First-principles data

Formula	Symmetry	Method	Result	lab value
BiInS2	Pmc21	HSE06 hybrid DFT	calculated smallest direct band-gap energy E_g,dir 0.82 eV	-
LuAM	P21/c	HSE06 hybrid DFT	calculated smallest direct band-gap energy E_g,dir 5.82 eV	-
chalcopyrite ZGP	I-42d	HSE06 hybrid DFT	calculated smallest direct band-gap energy E_g,dir 2.02 eV; calculated band gap in the presence of spin-orbit coupling 1.86 eV	smallest direct gap = 2.34 eV (chalcopyrite, 298 K, at Gamma), band gap = 2.05 eV (experimental pseudodirect gap quoted from Landolt-Börnstein)
Mg2O3V	P-3m1	r2SCANh	calculated smallest direct band-gap energy E_g,dir 3.34 eV; D_calc 4.33 g/cc; signed distance to the hull of all other phases (positive above) -11 meV/atom	-